Task: estimate the r²SCAN result for SrCd2Sb2 (space group C2/m).
Answer: cell length a 8.226 Å, unit cell dimension b 4.751 Å, lattice parameter c 7.881 Å, mass density 5.995 g/cm³, mean nearest-neighbor separation 2.991 Å and average distance between Sr and its 6 nearest neighbours 3.385 Å

Q: What does PBEsol give for the rock-salt InP(001) surface (slab thickness = 10.9 Å)?
A: The E_vac − EF is 4.67 eV.
As measured, InP (zincblende, F-43m) has a work function of 4.65 eV.

Task: estimate the PBE result for Ba2LaCu2TaO8 (space group P4/mmm).
Answer: DOS near EF (about ±0.4 eV) 0.158 states/eV per atom

Task: estimate the PBEsol result for wurtzite CdS (space group P63mc).
Answer: average volume per atom 24.8 Å^3/atom
In experiments on CdS (P63mc), the volume is 25.12 Å³/atom (diffraction).

Task: estimate the r2SCAN+D3(BJ) result for an atomically thin sheet of In2TeSe (space group R3m) (1L nanosheet) (remark: doubtful).
Answer: EA 4.03 eV

Task: estimate the PBEsol result for CaCd2C3N6 (space group C2/m).
Answer: hole effective mass (harmonic mean over directions) 1.349 m0, modulus of rigidity (Hill average) 22.00 GPa, Hill-averaged Young's modulus 60.97 GPa, highest Γ-point phonon frequency of the simulation cell 2060 1/cm, mixing energy relative to CaCN2 and CdCN2 in the R-3m structure -0.690 meV/atom and Poisson's ratio (Voigt–Reuss–Hill average) 0.386

Task: estimate the LDA result for the Sr2CoH6(111) surface (space group Fm-3m) (slab thickness = 4.3 Å).
Answer: DOS near EF (about ±0.2 eV) 0.363 states/eV per atom

Q: What does PBEsol give for the orthorhombic Ag3Sn(100) surface (slab thickness = 9.8 Å)?
A: The E_vac − EF is 4.48 eV.

Task: estimate the r²SCAN result for the Te(001) surface (space group Pm-3m) (slab thickness = 12.8 Å) (remark: doubtful: it includes the strain energy of another functional's geometry).
Answer: γ_surf 0.17 J m⁻²

Task: estimate the PBE result for the Ga3Sb2P(010) surface (space group Imm2) (slab thickness = 12.5 Å).
Answer: EA 4.04 eV

Q: What does PBE give for the GaAlO3(10-11) surface (space group R-3) (slab thickness = 16.3 Å)?
A: The valence band maximum below the vacuum level is 7.03 eV.

Task: estimate the PBE+D3(BJ) result for Hf4ZrTi3S16 (space group P-3m1).
Answer: modulus of rigidity (Hill average) 30.36 GPa, Hill-averaged Young's modulus 73.18 GPa, C11 147.5 GPa, C12 27.28 GPa, C13 8.73 GPa and C33 47.51 GPa

Task: estimate the r²SCAN result for the CoPd2Ni3(010) surface (space group Amm2) (slab thickness = 5.6 Å).
Answer: net magnetic moment μ 0.84 Bohr magnetons per atom

Q: What does rigid-ion Morse (force field) give for the (10-11) surface of corundum (Al2O3) (slab thickness = 9.9 Å)?
A: The γ_surf is 3.18 J m⁻².
Measurements on Al2O3 (R-3c) find a mean surface energy of 1 J/m² (from equilibrium with liquid nickel, sessile drop).

Q: What does LDA (VWN) give for an atomically thin sheet of α-MoTe2 (2-layer-thick film)?
A: The calculated minimum vertical band gap is 1.080 eV.
When MoTe2 (P63/mmc) is measured, the smallest direct gap is 1.06 eV (roughly, as the A exciton's energy, at an unstated temperature, by spectroscopic ellipsometry, on exfoliated multilayer flakes).

Q: What does MACE-MPA-0 (machine-learned potential) give for GeSiO4 (space group I41md)?
A: The average volume per atom is 8.9 Å^3/atom.

Q: What does PET-OMat-S (machine-learned potential) give for TaNiAl2 (space group I-4m2)?
A: The min. optical phonon freq. at Γ (imag. as negative) is 130.8 1/cm.

Task: estimate the SevenNet-l3i5+D3(BJ) (machine-learned potential) result for the SnSiO4(110) surface (space group C2221) (slab thickness = 5.3 Å).
Answer: γ_surf 0.41 J m⁻²

Task: estimate the revPBE+D3(BJ) result for alpha-Al.
Answer: DOS near EF (about ±0.4 eV) 0.388 states/eV per atom

Task: estimate the MACE-MPA-0 (machine-learned potential) result for GeCO4 (space group Cc).
Answer: elastic Debye temperature θD 384.2 K

Task: estimate the PBE result for neutral Ca_Si in CaSi2 (space group P4332) (24-atom host supercell).
Answer: mean radial shift ⟨Δr⟩ of the defect's first neighbours (negative if inward) 0.238 Å and largest atomic shift in the host crystal 0.775 Å

Q: What does r2SCAN+rVV10 give for Fe2Co2PdPtNi2 (space group R3m)?
A: The net magnetic moment μ is 1.45 Bohr magnetons per atom.

Q: What does PBE give for the cristobalite-type GeO2(001) surface (space group P41212) (slab thickness = 11.0 Å)?
A: The EA is 6.18 eV.

Q: What does PBEsol give for MnFe2Pt (space group Pmm2)?
A: The DOS near EF (about ±0.4 eV) is 0.940 states/eV per atom, the spin polarisation near the Fermi level is -21.98 % and the highest spin magnetic moment among all atomic sites is 3.353 μB.